Calculated properties

Ru2Ir (No. 164); PW91; density of states within about 0.2 eV of the Fermi level: 0.957 states/eV per atom; mean Fermi velocity: 5.698 10⁵ m/s
rock-salt TaC (Fm-3m); r²SCAN; Drude plasma energy (mean over directions): 8.443 eV; resistivity times mean free path, ρλ (mean over directions): 6.991 10⁻¹⁶ Ω m² [measured: plasma energy = 7.9 eV (fit to optical phase data)]
RuIrAgMo (P3m1); PBEsol; density: 13.98 g/cm³; mean distance to the nearest neighbour: 2.665 Å; lattice constant a: 2.738 Å; lattice constant c: 9.094 Å; mean distance from the Mo site to its 12 nearest neighbours: 2.756 Å
AuGa2 (Fm-3m), on the lattice of AuAl2; PBEsol; electron-phonon coupling constant λ: 0.481; electrons' mean free path at 300 K: 12.71 nm [measured: unstrained AuGa2 (fluorite, Fm-3m): electron–phonon coupling constant = 0.442 (single crystal, by McMillan's formula, from measured Tc, assuming mu* = 0.1)]
D0c Pt3Al; PBEsol; density: 17.47 g/cm³; mean distance to the nearest neighbour: 2.618 Å; lattice constant a: 5.457 Å; lattice constant c: 7.818 Å; mean distance from the Al site to its 12 nearest neighbours: 2.744 Å [measured: Pt3Al (phase not stated): density = 17.453 g/cm³ (X-ray)]
2H-LiNbS2; LDA; calculated band gap: 0.63 eV
HfNbC2 (No. 166); MACE-MPA-0 (machine-learned potential); formation energy: -0.82 eV/atom
Cr3Si-type Mo3Al, P = 3 GPa; LDA; calculated band gap: 0.00 eV [measured: Mo3Al (A15, Pm-3n) at ambient pressure: band gap = 0 eV (a metal, no gap)]